Simulation summary

compound; space group; case; functional; remark; result; observed
Mg3Cu2In; P4/mmm; -; MACE-MPA-0 (machine-learned potential); -; "elastic stiffness constant C44 27.38 GPa; isotropic Poisson ratio (VRH) 0.296; speed of sound (longitudinal, polycrystalline) 4.076 km/s; speed of sound (shear waves, polycrystal) 2.195 km/s; Debye characteristic temperature from elastic data 277.8 K"; -
Ge3C; R-3m, rhombohedral; +1.6% biaxial strain parallel to (0001); LDA; -; calculated Eg 0.00 eV; -
ScRhFeCd; F-43m, cubic; -; PBEsol; -; lowest zone-center optical phonon frequency (negative if imaginary) 136.2 cm⁻¹; -
TiW2Ru5Al2; P4/mmm; -; r²SCAN; -; density of states within about 0.2 eV of the Fermi energy 0.570 states/eV per atom; -
SrMgBr2; R-3m, rhombohedral; -; LDA (VWN); -; average electron effective mass 0.39 m_0; -
ScInN2; R-3m; -; DD-r²SCANH; -; calculated minimum direct band gap 2.673 eV; -
ordered NbSe1.75S0.25; P3m1, trigonal; -; LDA; doubtful: it includes the strain energy of another functional's geometry; E_f -0.90 eV per atom; -
hexagonal WC; P-6m2; +2.4% uniaxial strain along [0001], other dimensions held; PBEsol; without LO-TO splitting; ω_max(Γ) 590 cm⁻¹; -
chalcopyrite ZnSnP2; -; -; r²SCAN; -; "lowest zone-center optical phonon frequency (negative if imaginary) 86.20 cm⁻¹; mean κ_lat (T = 300 K) 37.61 W m-1 K-1; lattice contribution to the thermal conductivity normal to the c axis at 300 K 36.99 W m-1 K-1; κL,c(300 K) 38.84 W m-1 K-1; average κL at 300 K (isotopically pure) 43.25 W m-1 K-1"; thermal conductivity 4.2 W/(m K) (polycrystal, 300 K, flash thermal diffusivity)
MgTiZn2; Fm-3m, cubic; -; BEEF-vdW; -; lowest zone-center optical phonon frequency (negative if imaginary) 154.8 cm⁻¹; -
Ti4GePN2; P-6m2, hexagonal; -; HSE06; without LO-TO splitting; ω_max(Γ) 578 cm⁻¹; -
CoSn2; I4/mcm, tetragonal; uniaxial strain ∥ [110]: -3%; SG4; -; "density of states within about 0.2 eV of the Fermi energy 0.497 states/eV per atom; strain-induced change in total energy 10.57 meV/atom; uniaxial stress (tension positive) -6.194 GPa"; -
TiAgCu4; F-43m, cubic; [001], [110] shear strain component = +3%; r²SCAN; -; "average nearest-neighbor distance ⟨dNN⟩ 2.522 Å; shortest Ti–neighbor distance in the first coordination shell 2.790 Å; largest Ti–ligand distance in the first coordination shell 2.986 Å"; -
SrMg5N2Sb2; I4/mmm, tetragonal; -; HSE06; -; cell volume per atom 18.2 Å^3/atom; -
MgSnSbBi; R3m, rhombohedral; -; LDA; -; "density of states within about 0.2 eV of the Fermi energy 0.241 states/eV per atom; mean magnitude of the group velocity on the Fermi surface 4.025 10⁵ m/s"; -
YScSb2; R-3m; -; HSE06; -; density of states within about 0.2 eV of the Fermi energy 0.104 states/eV per atom; -
Ti3InN2; P63/mmc, hexagonal; -; SevenNet-l3i5 (machine-learned potential); -; cell volume per atom 12.8 Å^3/atom; -
VZn7; Fm-3m, cubic; -; optPBE-vdW; -; density of states within about 0.2 eV of the Fermi energy 0.412 states/eV per atom; -
Ba2LaNdN2; P4mm, tetragonal; -; PBEsol; -; "crystal density 5.136 g cm⁻³; average nearest-neighbor distance ⟨dNN⟩ 2.833 Å; mean separation ⟨d⟩ between lanthanum and its 4 closest neighbors 2.447 Å; mean separation ⟨d⟩ between neodymium and its 4 closest neighbors 2.290 Å"; -
RbNaTl2BrCl3; Pm, monoclinic; -; PET-OMAD-S (machine-learned potential); without LO-TO splitting; ω_max(Γ) 160 cm⁻¹; -
Cu3Al3SiSe8; P-4; -; r²SCAN; -; lowest zone-center optical phonon frequency (negative if imaginary) 57.70 cm⁻¹; -
Al4CO4; Cmc21; +2.25% uniaxial strain along [001], other dimensions held; r²SCAN; without LO-TO splitting; ω_max(Γ) 900 cm⁻¹; -
Y2S3; C2/c, monoclinic; -; r²SCAN; -; highest zone-center phonon frequency of the computed cell 321.6 cm⁻¹; -
CrAu3; Pm-3m, cubic; -; r²SCAN-L; -; total magnetic moment per atom 1.14 μB per atom; -
Fe2Co; P-3m1; +1.5% biaxial strain in the (0001) plane; PBEsol; -; total magnetic moment per atom 2.29 μB per atom; -
AgGaSe2; P-4m2, tetragonal; -; r²SCANh; -; calculated Eg 0.91 eV; AgGaSe2 (I-42d): band gap 1.8 eV
Ti4AuAg; Cmmm, orthorhombic; -; HSE06; -; E_f -0.21 eV per atom; -
rock-salt PbSe; Fm-3m, cubic; uniaxial strain ∥ [111]: -2.4%; N12; -; cell volume per atom 28.8 Å^3/atom; unstrained PbSe (Fm-3m): volume 28.71 Å³/atom (diffraction)
Ga2Al2As3Sb; Cmm2, orthorhombic; -; PBEsol; -; calculated minimum direct band gap 0.397 eV; -
KLaTi2O6; C2/m, monoclinic; uniaxially strained by +2% along [010], zero transverse strain; MACE-MPA-0 (machine-learned potential); -; "strain-induced change in total energy 3.397 meV/atom; uniaxial stress (tension positive) 3.140 GPa"; -
In6NP4As; R3; -1% biaxial strain in the (0001) plane; SevenNet-l3i5+D3(BJ) (machine-learned potential); -; lowest zone-center optical phonon frequency (negative if imaginary) 56.60 cm⁻¹; -
Ta2Nb2CN; Imm2, orthorhombic; fixed Ta2Mo2CN cell; HSE12s; -; density of states within about 0.2 eV of the Fermi energy 0.622 states/eV per atom; -